DFT results

ZnSiAsP (Cc) / r2SCAN / formation energy from the elements: -0.34 eV per atom
intermetallic HfCoBe (Pnma) / r2SCAN / formation energy from the elements: -0.28 eV per atom
Y₂AlGe₃ (yttrium aluminum germanide) (Pnma) / PBEsol / formation energy from the elements: -0.72 eV per atom
Sc₃InO (scandium indium oxide) (Pm3̄m) / r2SCAN / formation energy from the elements: -1.61 eV per atom
wurtzite ZnO (P63mc) / B3LYP / formation energy from the elements: -1.67 eV per atom; vs lab value: formation enthalpy = -348 kJ/mol (298 K)
calcium oxide / r2SCANh / formation energy from the elements: -3.22 eV per atom; vs lab value: formation enthalpy = -635.09 kJ/mol
CaV2O6 (C2/m) / r2SCAN+U / formation energy from the elements: -2.69 eV per atom; vs lab value: formation enthalpy = -2329.3 kJ/mol (single crystal, 298 K)
ordered Mg₀.₅Cd₀.₅Te (R3m) / r2SCAN / formation energy from the elements: -0.81 eV per atom
alpha-PbO2-type germanium dioxide (Pbcn) / r2SCAN / formation energy from the elements: -1.77 eV per atom; vs lab value: GeO2 (P3121): formation enthalpy = -550 kJ/mol, or -1.9 eV/atom (298 K, thermochemical tables)
NaMn₅Br₁₂ (sodium manganese bromide) (C2/m) / r2SCAN+U+rVV10 / formation energy from the elements: -1.23 eV per atom
YPd12Bi3 (P4/mmm) / r2SCAN / formation energy from the elements: -0.39 eV per atom
Mg₃InN (magnesium indium nitride) (Pm3̄m) / r2SCAN / formation energy from the elements: -0.43 eV per atom
DyPaO₄ (dysprosium protactinium oxide) (P4/mmm) / HSE06 / formation energy from the elements: -3.89 eV per atom
MgHgZn2S4 (I-42m) / r2SCAN / formation energy from the elements: -0.94 eV per atom
Rb₂LiNbSe₄ (rubidium lithium niobium selenide) (Fddd) / r2SCAN+rVV10 / formation energy from the elements: -1.29 eV per atom
Ba₃SnN (barium tin nitride) (P2₁/c) / HSE06 / formation energy from the elements: -0.58 eV per atom
calcium magnesium nitride (P3̄m1) / r2SCAN / formation energy from the elements: -0.98 eV per atom
potassium monophosphide (P2₁2₁2₁) / HSE06 / formation energy from the elements: -0.47 eV per atom
Mg₈ZnN₆ (magnesium zinc nitride) (P6₃/mcm) / r2SCAN / formation energy from the elements: -0.79 eV per atom
YRu₃B₂ (yttrium ruthenium boride) (P6/mmm) / r2SCAN / formation energy from the elements: -0.51 eV per atom
Mn₇GeN₂ (P4/mmm) / r2SCAN / formation energy from the elements: -0.34 eV per atom
dysprosium aluminate perovskite / r2SCAN / formation energy from the elements: -3.67 eV per atom; vs lab value: formation enthalpy = -1794.6 kJ/mol (perovskite, 298 K)
NiSi₃P₄ (I4̄2m) / r2SCAN+rVV10 / formation energy from the elements: -0.29 eV per atom
Zr₃RuO (zirconium ruthenium oxide) (Pnma), treated as non-magnetic / r2SCAN / formation energy from the elements: -1.43 eV per atom
Li₄Ni₃Ti₅O₁₆ (lithium nickel titanium oxide) (P2/m) / r2SCAN+U / formation energy from the elements: -2.53 eV per atom
Sc₉Al₃O₂ (scandium aluminum oxide) (P3̄m1) / r2SCAN / formation energy from the elements: -1.18 eV per atom
cristobalite-like GeSe2 (I-42d) / HSE06+D3 / formation energy from the elements: -0.30 eV per atom; vs lab value: GeSe2 (phase not stated): formation enthalpy = -93.2 kJ/mol (298.15 K)
ScTe₃ (scandium telluride) (Cmcm) / rev-vdW-DF2 / formation energy from the elements: -0.72 eV per atom
C₈N₂F₄ (C2) / r2SCAN+rVV10 / formation energy from the elements: -0.31 eV per atom
intermetallic CaPd₂Ga (Pnma) / r2SCAN / formation energy from the elements: -0.78 eV per atom
rhombohedral β-copper(I) thiocyanate / r2SCAN+rVV10 / formation energy from the elements: 0.14 eV per atom
HfTiN (hafnium titanium nitride) (C2/m) / r2SCAN / formation energy from the elements: -1.32 eV per atom